* cubic rubidium hexabromostannate: HSE06+D3 computed direct band gap 2.29 eV
* monoclinic Pb7O4(BO3)Br3 (space group C2/c), on the r2SCAN structure: PBEsol-1/2 computed direct band gap 3.22 eV
* monoclinic Cs2ZnGe3S8 (space group P21/c): SCAN (remark: it relaxed far from the starting structure) computed direct band gap 2.45 eV
* orthorhombic antimony sulfobromide (SbSBr) (space group Pnma), on the r2SCAN+rVV10 structure: DD-r2SCANH with spin-orbit coupling computed direct band gap 2.70 eV [expt.: band gap 2.2 eV]
* rocksalt barium selenide: HSEsol computed direct band gap 2.90 eV [expt.: smallest direct gap 3.66 eV (NaCl structure, 2 K, at X)]
* monoclinic K3Ta2AsSe11 (space group Cc): r2SCAN+rVV10, corrected for spin-orbit coupling computed direct band gap 1.46 eV
* scheelite lithium lutetium fluoride: r2SCAN+D4 computed direct band gap 8.09 eV [expt.: band gap 10.4 eV (scheelite, single crystal)]
* orthorhombic ScSI (space group Pmmn): SCAN computed direct band gap 2.09 eV
* alpha-Mg3Bi2 (space group P-3m1): r2SCANh computed direct band gap 0.73 eV
* antifluorite potassium sulfide, on the r2SCAN+rVV10 structure: HSE06 with spin-orbit coupling computed direct band gap 3.55 eV
* defect chalcopyrite mercury gallium selenide, on the r2SCAN+rVV10 structure: HSE06 computed direct band gap 1.90 eV [expt.: smallest direct gap 1.95 eV (thiogallate, 300 K, optical)]
* triclinic K2Au2SnS4 (space group P-1), on the r2SCAN+rVV10 structure: HSE06 with spin-orbit coupling computed direct band gap 2.83 eV
* rhombohedral silver orthoperiodate (Ag5IO6) (space group R-3c), on the r2SCAN structure: G0W0@HSE06 computed direct band gap 1.67 eV [expt.: band gap 1.4 eV (optical)]
* rocksalt rubidium fluoride: r2SCAN+rVV10 computed direct band gap 6.49 eV [expt.: band gap 10.3 eV (rock salt, mostly low-temperature values)]
* tetragonal Tl4PbTe3 (space group I4/mcm), on the r2SCAN+rVV10 structure: HSE06 with spin-orbit coupling computed direct band gap 0.12 eV [expt.: band gap 0.19 eV (tetragonal, single crystal, ellipsometry / UV-vis diffuse reflectance)]
* NaCaB5O6(OH)6·5H2O (space group P-1): r2SCANh computed direct band gap 6.79 eV
* m-gallium telluride, on the r2SCAN+rVV10 structure: HISS computed direct band gap 1.94 eV [expt.: band gap 1.8 eV (layered, 0 K)]
* InAlP2 (space group I-42d), on the r2SCAN structure: G0W0@PBE computed direct band gap 2.41 eV [expt.: In0.5Al0.5P (zincblende random alloy, F-43m): smallest direct gap 2.6 eV (film, low-temperature optical absorption)]
* sapphire (alumina), on the r2SCAN structure: G0W0@r2SCAN computed direct band gap 9.72 eV [expt.: band gap 9.0 eV (sapphire)]
* Aurivillius-phase strontium bismuth niobate (space group Cmc21), on the r2SCAN structure: r2SCANh computed direct band gap 3.54 eV [expt.: band gap 3.43 eV (powder, UV-visible absorption edge)]
* Li2SO4·H2O (space group P21): revPBE computed direct band gap 5.60 eV
* chalcopyrite cadmium germanium phosphide: PBE+D3 computed direct band gap 0.86 eV [expt.: band gap 1.72 eV (chalcopyrite)]
* tetragonal Sr2CdGe2OS6 (space group P-421m): SCAN computed direct band gap 2.89 eV [expt.: band gap 3.62 eV (optical)]
* monoclinic NaLiHSiB3O8 (space group P21/c): RPBE computed direct band gap 5.27 eV